DFT results

Formula & Space group & Theory & Volume per atom [Å^3/atom] & measured \\
\hline
Ho2Ir2Zn & Immm & DFT-r2SCAN & 19.6 & - \\
Ta5B6 & Cmmm & DFT-r2SCAN & 10.6 & volume = 10.61 Å³/atom (diffraction) \\
lautite (CuAsS) & Pnma & DFT-r2SCAN & 19.3 & volume = 19.37 Å³/atom (diffraction) \\
NbSr2O4 & I4/mmm & DFT-PBEsol & 14.3 & - \\
Y2Ge2O7 & P43212 & DFT-r2SCAN & 13.1 & volume = 13.01 Å³/atom (295 K, diffraction) \\
Sc5GeS5 & C2/m & DFT-r2SCAN & 19.9 & - \\
Sc7Pd2Te2 & Imm2 & revTPSS & 22.1 & - \\
MgLu4Ge4 & Pnma & DFT-r2SCAN & 21.0 & - \\
Y3SbSe2 & P-3m1 & DFT-r2SCAN & 25.8 & - \\
LiGe3SbTe5 & R3m & r²SCAN+rVV10 & 27.4 & - \\
InZn2SbO6 & R3 & DFT-r2SCAN & 11.3 & - \\
MgCN2 & R-3m & DFT-r2SCAN & 10.9 & - \\
AlCoFe2 & Immm & DFT-r2SCAN & 11.8 & - \\
WNiBa2O6 & Fm-3m & r²SCAN+U & 13.2 & volume = 13.11 Å³/atom (diffraction) \\
LaSiBO5 & P31 & DFT-r2SCAN & 11.5 & volume = 11.33 Å³/atom (diffraction) \\
Sn2Li2Se3 & C2/c & DFT-r2SCAN & 25.2 & - \\
β-As2Te3 & R-3m & HSE06+D3 & 25.9 & As2Te3 (C2/m): volume = 28.35 Å³/atom (300 K, diffraction) \\
Hf2Ga3 & I4/mmm & DFT-r2SCAN & 17.8 & Hf2Ga3 (Fdd2): volume = 17.53 Å³/atom (diffraction) \\
Sc5CO5 & C2/m & DFT-r2SCAN & 11.9 & - \\
Ge5Se6 & C2/m & r²SCAN+rVV10 & 22.3 & - \\
NaGdTiO4 & Pbcm & DFT-r2SCAN & 12.6 & - \\
Ga2CuLiTe4 & I-4 & r²SCAN+rVV10 & 28.1 & - \\
NaTiF4 & Pbcn & r²SCAN+U & 13.2 & volume = 13.21 Å³/atom (diffraction) \\
Mn3Fe4V6O24 & P-1 & r²SCAN+U+rVV10 & 12.6 & - \\